Computed values

ordered Mg2.5Zn2.5Ag (space group Pm, monoclinic) was studied in PBE, where its density of states within about 0.4 eV of the Fermi energy equals 0.316 states/eV per atom. yttrium orthoniobate (space group P2/c, monoclinic) was studied in r2SCAN, where its formation energy equals -3.52 eV atom⁻¹. Within MACE-MPA-0 (machine-learned potential), the neutral V_Al defect (next to 6 Al, 2 Rh and 6 Ru) in Ru2RhNiAl4 (space group Pmm2, orthorhombic) (32-atom simulation cell, with respect to the elemental phases) is found to have a formation enthalpy of 3.66 eV. a (010)-oriented ordered Ta0.5Nb0.5 surface (space group Cmmm, orthorhombic) (thickness t = 13.9 Å) was studied in PBEsol, where its average nearest-neighbor distance equals 2.783 angstrom, its extent of the slab's atomic coordinates along the surface normal equals 11.44 angstrom and its separation of the closest pair of atoms equals 2.757 angstrom. The neutral V_Ge defect in ordered Ge0.125Si0.875 (space group R3m, rhombohedral) (supercell size: 32 atoms) was studied in GFN1-xTB (tight binding), where its calculated highest occupied to lowest unoccupied eigenvalue gap equals 0.000 eV. a (11-20)-oriented SrPbF4 surface (space group R-3m, rhombohedral) (thickness t = 4.1 Å) was studied in PBEsol, where its surface energy σ equals 0.34 J/m². Within PBEsol, a (110)-oriented Fe3Sn surface (space group Fm-3m, cubic) (thickness t = 6.3 Å) is found to have a density of states within about 0.2 eV of the Fermi energy of 0.981 states/eV per atom, a spin polarisation in the vicinity of the Fermi level of -44.46 % and a maximum spin magnetic moment on a single atom of 2.517 μ_B. Within revPBE, a (10-10)-oriented HfTi2C3 surface (space group P-3m1, trigonal) (thickness t = 10.9 Å) (remark: doubtful: it includes the strain energy of another functional's geometry) is found to have a surface energy σ of 3.93 J/m². The neutral V_O defect (next to 1 Ti) in barium metatitanate (space group Pm, monoclinic) (supercell size: 30 atoms) was studied in HSE06, where its calculated largest E_g near the Fermi energy equals 2.688 eV, its calculated highest occupied to lowest unoccupied eigenvalue gap equals 0.000 eV, its M_tot per cell equals 1.996 μ_B and its maximum spin magnetic moment on a single atom equals 0.291 μ_B. Measurements on BaTiO3 (P4mm) find a band gap of 3.3 eV (n-type). The neutral V_B defect in schiavinatoite (BNbO4) (supercell size: 36 atoms) was studied in LDA, where its average outward displacement of the defect's nearest neighbors equals 0.057 angstrom and its largest host-atom relaxation distance equals 0.068 angstrom. Within PBEsol, RuZrTiN3 (space group P3m1, trigonal) is found to have a lattice parameter a of 3.185 angstrom and a c-axis length of 6.932 angstrom. a (0001)-oriented C40 tantalum disilicide surface (thickness t = 11.0 Å) was studied in r2SCAN+SOC (remark: doubtful: it includes the strain energy of another functional's geometry), where its surface energy σ equals 2.52 J/m². Within PBE+D4, the (001) surface of CsCNO (space group Pnma) (11.2 Å film) (remark: doubtful: it includes the strain energy of another functional's geometry) is found to have a surface energy σ of 0.15 J/m². Within SevenNet-0 (machine-learned potential), Mg2CdHg2S2Te3 (space group Cm) is found to have a VRH shear modulus G of 12.15 GPa, a Hill-averaged Young's modulus of 32.99 GPa, a largest normal-mode wavenumber at the simulation cell's Brillouin-zone center of 288.6 cm-1 and a mixing energy relative to Cd3Hg2S2Te3 and Mg3Hg2S2Te3 in the Cm structure of -2.404 meV per atom. Within r2SCAN, HfCoNiSi2 (space group P4/nmm, tetragonal) is found to have a density of states within about 0.2 eV of the Fermi energy of 0.474 states/eV per atom. ordered Sc0.75In0.25N (space group Cmmm, orthorhombic) was studied in SevenNet-l3i5 (machine-learned potential), where its formation energy equals -1.37 eV atom⁻¹. Within PBEsol+D3(BJ), the As_Se defect (site 3 of 3) in a sheet of Sn3SSe3Te2 (with 16.7% arsenic) (remark: doubtful: the k-mesh, or the interpolation on it, may be too coarse) is found to have a WF of 5.56 eV. Within r2SCAN, the W_Nb defect in niobium monophosphide (space group I4_1md, tetragonal) (1/18 substitution) (remark: doubtful) is found to have a substitution energy of 1.17 eV. Within MACE-MPA-0 (machine-learned potential), BaAlSiH (space group P3m1) is found to have a formation energy of -0.47 eV atom⁻¹. a (11-20)-oriented Ge6SiC surface (space group P3m1, trigonal) (thickness t = 3.8 Å) was studied in r2SCAN (remark: doubtful: it includes the strain energy of another functional's geometry), where its surface energy σ equals 0.67 J/m². Within HSEsol, ordered Al0.25Ga0.75N (space group Cm, monoclinic) is found to have a calculated VBM–CBM gap of 3.73 eV. In the lab, Al0.25Ga0.75N (alloy, P63mc) shows a band gap of 3.95 eV (film, 106 nm, 300 K, spectroscopic ellipsometry). Within PBE, WGeSi (space group I4mm) is found to have a formation energy of -0.10 eV atom⁻¹. Within r2SCAN+rVV10, ordered MoTe1.5S0.5 (space group Cm, monoclinic) is found to have a formation energy of -0.47 eV atom⁻¹. Within LDA, a freestanding sheet of SnBiSbTe4 (space group R3m, rhombohedral) (number of layers: 1) is found to have a formation energy of -0.15 eV atom⁻¹. Within WC, a (010)-oriented ordered Sn0.5Ge0.5S surface (space group Cm, monoclinic) (thickness t = 7.7 Å) (remark: doubtful: it includes the strain energy of another functional's geometry) is found to have a surface energy σ of 0.26 J/m². Within rSCAN, the In_Si defect (site 1 of 2) in SnGe3Si2N8 (space group Pm, monoclinic) (1/4 substitution) (remark: doubtful) is found to have a M_tot per cell of 0.996 μ_B. Within PBEsol, a (100)-oriented NbIrSi surface (space group Pnma, orthorhombic) (thickness t = 12.8 Å) is found to have a surface energy σ of 3.35 J/m². In3Al3Ga2As8 (space group Pm) was studied in HSE03 (remark: doubtful: it includes the strain energy of another functional's geometry), where its mixing energy relative to In3Ga5As8 and In3Al5As8 in the Amm2 structure equals -0.009 meV per atom. A neutral Mo-on-W antisite in TaWMo (space group I4mm) (27-atom cell) was studied in LDA, where its density of states within about 0.4 eV of the Fermi energy equals 0.445 states/eV per atom. a (11-20)-oriented ordered Ta0.25Nb0.75C surface (space group R-3m, rhombohedral) (thickness t = 7.9 Å) was studied in PBEsol, where its calculated VBM–CBM gap equals 0.00 eV. a (010)-oriented Sn3Ge3SeS2Te3 surface (space group Cm, monoclinic) (thickness t = 18.6 Å) was studied in PBE (remark: doubtful: it includes the strain energy of another functional's geometry), where its surface energy σ equals 0.21 J/m². Within PBE+D3(BJ), NbWS3Se (space group P3m1, trigonal) is found to have a density of states within about 0.4 eV of the Fermi energy of 0.376 states/eV per atom.